When Ga2F3 (space group C2/m) (at 4 gigapascals) is calculated with HSE06, the calculated minimum direct energy gap is 3.687 eV.
We ran HSE06+D3(BJ) on C4H6AuF6N2P (space group Pa-3) (ε = +2% along [110], all other strain components zero) (remark: doubtful: the cells may differ in a second way, such as a distortion that only some of them made, so their differences needn't come from the stated change) and found that its calculated minimum direct energy gap is 5.944 eV.
We ran DSH on LuAgOSe (space group P4/nmm) and found that its calculated minimum direct energy gap is 2.175 eV.
When Al2Ga2SSe5 (space group P-3m1) is calculated with HSE12 (remark: doubtful), the calculated minimum direct energy gap is 1.091 eV.
We ran r²SCAN+D3(BJ) on CBr2OS (space group P21/c) and found that its calculated minimum direct energy gap is 2.849 eV.
When Ag2GeS3 (space group Cc) (+1.5% equibiaxial strain in (001)) is calculated with optB86b-vdW, the calculated minimum direct energy gap is 0.306 eV. As measured, unstrained Ag2GeS3 (Cmc21) has a smallest direct gap of 2.13 eV (powder, UV-vis diffuse reflectance).
When CaTiP2O8 (space group C2/m) (+3.6% biaxial strain in the (100) plane) is calculated with HSE06, the calculated minimum direct energy gap is 4.029 eV and the median photon energy hν for optical transitions is 11.15 eV.
When Cd2SeS (space group Pmc21) is calculated with HLE17, the calculated minimum direct energy gap is 1.801 eV.
When CuAu-ordered copper indium sulfide (-0.8% equibiaxial strain in (001)) is calculated with PBE0, the calculated minimum direct energy gap is 1.293 eV and the median photon energy hν for optical transitions is 6.047 eV. In the lab, unstrained CuInS2 (chalcopyrite, I-42d) shows a band gap of 1.53 eV.
When β-gallium(II) sulfide (under +6.75% shear between [11-20] and [1-100]) is calculated with HSE06+D3, the calculated minimum direct energy gap is 2.747 eV, the directionally averaged hole effective mass (harmonic mean) is 0.541 mₑ, the E_strain is 13.92 meV/atom and the shear stress is 3.011 GPa. Experimentally, unstrained GaS (hexagonal, P63/mmc) has a smallest direct gap of 3.05 eV.
When InGaCl6 (space group C2) (keeping the InAlCl6 lattice) is calculated with r2SCAN, the calculated minimum direct energy gap is 4.494 eV.
When CdClI (space group P21/m) (uniaxially strained by +1.2% along [001]) is calculated with rev-vdW-DF2, the calculated minimum direct energy gap is 2.178 eV.